DFT results

| Crystal | Space group | Case | Functional | V/N [Å^3/atom] | measured |
|---|---|---|---|---|---|
| ordered Ge0.875Sn0.125 | P3m1, no. 156 | - | SevenNet-0 (machine-learned potential) | 25.3 | - |
| CuInW2O8 | P2, no. 3 | - | CHGNet 0.3.0+D3(BJ) (machine-learned potential) | 12.0 | CuInW2O8 (C2/c): volume = 11.68 Å³/atom (diffraction) |
| ordered Cd0.5Zn0.5S0.5Se0.5 | P3m1, no. 156 | uniaxially strained by -2.4% along [0001] | DFT (LDA) | 22.7 | - |
| cubic dicopper selenide | - | - | DFT (PBEsol) | 15.5 | Cu2Se (F-43m): volume = 16.60 Å³/atom (diffraction) |
| Zr2N2O | Cc | - | DFT (r2SCAN) | 12.9 | - |
| Ti3Co3Ge2Si | P-62m | - | MACE-MPA-0 (machine-learned potential) | 13.5 | - |
| ZnInAlO4 | Imma, no. 74 | uniaxially strained by -3% along [010] | DFT (r2SCAN) | 10.9 | - |
| 2H-TaSe2 | P63/mmc | - | r2SCAN+D3(BJ) | 22.3 | volume = 21.58 Å³/atom (diffraction) |
| IrCo3GeSi3 | R3, no. 146 | uniaxially strained by +3% along [11-20] | SevenNet-0 (machine-learned potential) | 12.1 | - |
| antiperovskite Mn3GaC | - | - | DFT (PBE) | 11.1 | volume = 11.83 Å³/atom (diffraction) |
| K3Cl2Br | P-6m2, no. 187 | - | PBE+D3(BJ) | 32.4 | - |
| YFe3 | R-3m | - | DFT (PBEsol) | 14.2 | - |